DFT results

Crystal; Space group; System; Method; Remark; Result; experiment
trigonal Hg3Cd3SSe5; P3m1; -; DFT-PBEsol; -; incompressibility 53 GPa; -
orthorhombic AuCo2Sn2; Pmma; -; DFT (LDA); doubtful: it includes the strain energy of another functional's geometry; E_form -0.1 eV atom⁻¹; -
tetragonal Ca3HfCrO7; I4mm; -; DFT-r2SCAN; -; "electronic density of states near the Fermi level (within about 0.4 eV) 0.243 states/eV per atom; spin polarization near E_F 99.66 %; largest single-site spin moment (m_max) 1.995 μ_B"; -
trigonal CaBAsO5; P3121; -; MACE-MPA-0 (machine-learned potential); -; average volume per atom 12 Å^3/atom; -
1T-Nb2CS2; -; at 1.5 GPa; HSE06+D3(BJ); -; calculated band gap 0.0 eV; Nb2CS2 (MXene) at ambient pressure: band gap = 0 eV (a metal, no gap)
tetragonal SrCuSeF; P4/nmm; +0.75% biaxial strain in the (001) plane; DFT-r2SCAN; -; "strong-absorption edge at α = 10 × 10⁴ cm⁻¹ 2.954 eV; reflectance at 589 nm 20.35 %; refractive index n (λ = 589 nm) 2.640; extinction coefficient at 589 nm 0.099; refractive index n (λ = 193 nm) 2.858; extinction coefficient at 193 nm 1.209"; -
tetragonal CaAg6Ga2; P4/mmm; -; DFT-r2SCAN; -; calculated band gap 0.0 eV; -
tetragonal Hf2N2O; I4/mmm; -; DFT-PBEsol; doubtful; average volume per atom 17 Å^3/atom; -
Y3RuSn3Ge2; P-62m; +1.5% uniaxial strain along [1-100]; SG4; -; electronic density of states near the Fermi level (within about 0.2 eV) 0.525 states/eV per atom; -
cubic bromine (Br); I-43m; -; HSE06+D3; -; "D_calc 2.020 g/cc; ⟨d_NN⟩ 2.273 Å; lattice parameter along the a axis 10.17 Å; avg. 1NN shell distance (Br site) 2.273 Å"; Br (solid, Cmce): density = 4.1 g/cm³ (solidified)
rhombohedral Hf2CrMn3; R-3m; -; DFT-PBEsol; -; magnetic moment 0.3 μ_B/atom; -
cubic K2LiGaF6; Fm-3m; at 5 GPa; DFT-HSE06; -; "lattice parameter along the a axis 7.797 Å; D_calc 3.767 g/cc; ⟨d_NN⟩ 2.076 Å; shortest Li nearest-neighbour distance 2.008 Å; first-shell Li bond distance (max.) 2.008 Å; relative volume change -7.631 %"; K2LiGaF6 (Fm-3m) at ambient pressure: a = 7.97 Å (powder X-ray diffraction)